{"compound": "Ti3Ru2Au", "space_group": "P4/mmm", "system": "neutral Ti-on-Au antisite, 24-atom cell, from the pure elements", "method": "optB88-vdW", "remark": "doubtful: it includes the strain energy of another functional's geometry", "E_form [eV]": 0.46}
{"compound": "ScCl3", "space_group": "R-3", "method": "LAK", "remark": "doubtful: it includes the strain energy of another functional's geometry", "enthalpy of formation [eV per atom]": -2.51, "measured": "formation enthalpy = -944.8 kJ/mol (298.15 K)"}
{"compound": "copper selenate", "space_group": "#15", "system": "neutral V_{Cu}, 36 atoms per supercell, pure elements as reference", "method": "r²SCAN+D4", "remark": "doubtful: it includes the strain energy of another functional's geometry", "E_form [eV]": 4.23}
{"compound": "Au1 Si1 Y1", "space_group": "#194", "system": "neutral V_{Y}, 24 atoms/cell", "method": "r²SCAN", "average outward relaxation of the first-neighbor shell around the defect [Å]": -0.017, "max. displacement of host atoms [Å]": 0.064}